Compound & Symmetry & System & expt. & Theory & Remark & Result \\
\hline
Tl2BiAsTe4 & P2/m & - & - & PET-OMat-S (machine-learned potential) & - & isotropic shear modulus μ (Hill approximation) 12.79 GPa; modulus of elasticity (Hill average) 33.26 GPa; Voigt-Reuss-Hill Poisson ratio ν_VRH 0.300; polycrystalline longitudinal sound velocity 2.470 km s⁻¹; polycrystalline transverse sound velocity 1.320 km s⁻¹; Debye temperature (elastic) 135.5 K \\
Ta2InAl & I-4m2 & - & - & MACE-MPA-0 (machine-learned potential) & - & C11 158.9 GPa; C12 171.5 GPa; C13 102.8 GPa; C33 179.7 GPa; C44 61.18 GPa \\
PbCdSe2 & P3m1 & - & - & rVV10 & - & Debye temperature (elastic) 119.8 K \\
Y6Co4NiPd & I4/mmm & - & - & HSE06 & - & average volume per atom 20.5 Å³/atom \\
Rb2VF4 & I4/mmm & - & - & PBEsol & - & CBM effective mass 0.50 m₀ \\
Y2NiAuC & P4/mmm & on the lattice of Y2NiCuC & - & r2SCAN & - & calculated band-gap energy 0.00 eV \\
K2Mg2PSb & P4mm & - & - & MGGAC & doubtful & directionally averaged hole effective mass (harmonic mean) 0.674 m₀ \\
Mg2CdO3 & P-3m1 & - & - & r2SCAN & - & a 3.078 Å; cell length c 7.711 Å; D_calc 5.486 g/cm^3; average nearest-neighbor distance 2.156 Å \\
Ta2Zr2GeSi & P4mm & - & - & r2SCAN & without LO-TO splitting & highest Γ-point phonon frequency 383 cm-1 \\
Ca4AlAs & P4/mmm & - & - & PET-OMat-S (machine-learned potential) & - & lowest zone-center optical phonon frequency (negative if imaginary) 63.81 cm-1 \\
tetragonal BaPbO3 & I4/mcm & +2% biaxial strain in the (100) plane & unstrained BaPbO3 (C2/m): volume 15.47 Å³/atom (diffraction) & r2SCAN & - & average volume per atom 16.1 Å³/atom \\
InGaAl2N4 & I-42m & - & - & evGW0@r2SCAN & - & calculated direct band gap 3.376 eV \\